Calculated properties

hcp Cd [P63/mmc], +2.25% uniaxial strain along [11-20] / r²SCAN (remark: without LO-TO splitting) / highest optical phonon frequency at Γ 90 cm-1
SrCu2O2 [I4_1/amd], (001)-plane biaxial strain: +3% / GGA-PBE / ε_zz (z normal to the (001) plane) -2.064 %
SnSiO4 [P63mc] / rigid-ion Morse (force field) / volume 22.5 Å³/atom
NiAs-type manganese monoselenide, under uniaxial strain of +1% in the [1-100] direction / GGA-PBEsol / net magnetic moment μ 0.00 μ_B/atom
Ba2ZrTiO6 [Fm-3m], +0.8% biaxial strain in the (110) plane / LDA+U+SOC / volume 13.3 Å³/atom
Y2CoNiO6 [P4mm] / GGA-PBEsol / density 6.269 g/cm³ / nearest-neighbor distance averaged over all atoms 1.949 Å / unit-cell edge length a 3.658 Å / c-axis lattice parameter 7.749 Å / average Y-site bond length (first coordination sphere) 2.433 Å
Pd3PtGe2V2 [Pm] / r²SCAN (remark: doubtful: it includes the strain energy of another functional's geometry) / formation energy from the elements -0.32 eV per atom
AgAuBr2 [P3m1] / r2SCAN+D4 / calculated minimum direct band gap 0.591 eV
CdZn2S3 [Imm2] / GGA-PBE / ε(0) 9.8
ordered Cd0.25Hg0.25Zn0.5S [Cm] / PET-MAD-S 1.6 (machine-learned potential) / formation energy from the elements -0.74 eV per atom
Hf2Ti2AlN3 [P6_3/mmc], (0001)-plane biaxial strain: +1% / r²SCAN / volume 12.6 Å³/atom
PtNi [R-3m], using the PtCu cell parameters / GGA-PBEsol / Drude ħω_p (c-axis component) 5.865 eV / orientationally averaged ρλ figure of merit 5.076 10⁻¹⁶ Ω m² / basal-plane resistivity scaling figure of merit (ρ_0λ) 4.713 10⁻¹⁶ Ω m² / product of resistivity and electron mean free path along the c direction 5.999 10⁻¹⁶ Ω m²
ScGe2SbS5 [P3m1] / PBE0 / calculated E_gap 1.74 eV
MgCd4ZnS6 [P3m1], (10-10)-plane biaxial strain: +2.4% / GLLB-SC / m_e* 0.20 m0
ordered Cd0.5Hg0.5Se [P4/mmm], initial space group Amm2 / r²SCAN / volume 23.4 Å³/atom
ordered PdCoGe0.5Si0.5 [P-6m2] / GGA-PBE (remark: not the ground state; doubtful) / volume 13.3 Å³/atom
CaZn2Pb2 [P4/nmm] / PET-OMAD-S (machine-learned potential) / formation energy from the elements -0.15 eV per atom
cubic lead(II) zirconate / MACE-MPA-0 (machine-learned potential) / volume 14.9 Å³/atom [measured: PbZrO3 (Pbam): volume = 14.27 Å³/atom (100 K, diffraction)]
ordered In0.5Ga0.5S [P-6m2] / PBE+D3(BJ) / calculated E_gap 1.01 eV
PbGeO2 [Cm], at 8 GPa / rev-vdW-DF2 / m_e* 0.35 m0
rhombohedral lanthanum iron oxide, at 6 GPa / GGA-PBEsol / volume 11.4 Å³/atom [measured: LaFeO3 (Pnma) at ambient pressure: volume = 12.11 Å³/atom (diffraction)]
ordered Hf0.75Zr0.25SSe [P3m1], (0001)-plane biaxial strain: +2.4% / GGA-PBE / m_e* 0.64 m0
BiAlSb2Te6 [R3m], (0001)-plane biaxial strain: +1.6% / optB88-vdW / volume 33.8 Å³/atom
La2ScHf [Pmm2] / SCAN (remark: doubtful: it includes the strain energy of another functional's geometry) / formation energy from the elements 0.28 eV per atom